Simulation summary

Compound & Space group & System & Method & Remark & Result & observed \\
\hline
Cu2 V1 & #63 & - & PBEsol+SOC & - & density of states within about 0.2 eV of the Fermi level 0.850 states/eV per atom & - \\
VTiCN & R3m & - & SevenNet-l3i5 (machine-learned potential) & - & volume 9 Å³/atom & - \\
Ag1 Al2 Au1 & #99 & - & HSE06 & - & density of states within about 0.4 eV of the Fermi level 0.228 states/eV per atom; highest zone-centre vibration of the computed cell 317.6 cm⁻¹ & - \\
AlB4N5 & Imm2 & at 3 GPa & OFR2 & - & calculated smallest direct gap 3.380 eV & - \\
CaSnSeTe & Pmm2 & - & SevenNet-0 (machine-learned potential) & - & lowest optical phonon at the zone centre (negative if imaginary) 28.25 cm⁻¹ & - \\
LaYS2 & R3m & - & LDA (VWN) & - & calculated band gap 0.0 eV & - \\
C3 Si2 Ta1 & #119 & - & PBEsol & - & volume 12 Å³/atom & - \\
Co1 Fe1 Si2 Sr1 & #119 & - & MS-B86bl & - & volume 17 Å³/atom & - \\
α-Sb$_{2}$Te$_{3}$ & - & applied [11$\bar{2}$0]–[0001] shear of +2.4% & BEEF-vdW & without LO-TO splitting & highest zone-center phonon frequency 162 cm-1 & unstrained Sb2Te3 (rhombohedral, R-3m): highest zone-centre phonon = 165 cm⁻¹ (Raman spectroscopy) \\
Ba3 Fe2 O9 Pb1 & #164 & - & HSE06 & not the ground state & net magnetic moment 0.5 μB/atom & - \\
Ba1 Mg1 Se2 & #63 & - & AM05 & - & calculated band gap 2.1 eV & - \\
Pt4AuCu & P4/mmm & - & HSE12s & - & density of states within about 0.2 eV of the Fermi level 0.733 states/eV per atom & - \\